compound  symmetry  measured  method  remark  highest Γ-point phonon frequency [cm-1]
ScPb2TaO6  Amm2  ScPb2TaO6 (Fm-3m): highest zone-centre phonon 830 cm⁻¹ (Raman scattering)  MACE-MPA-0 (machine-learned potential)  without LO-TO splitting  710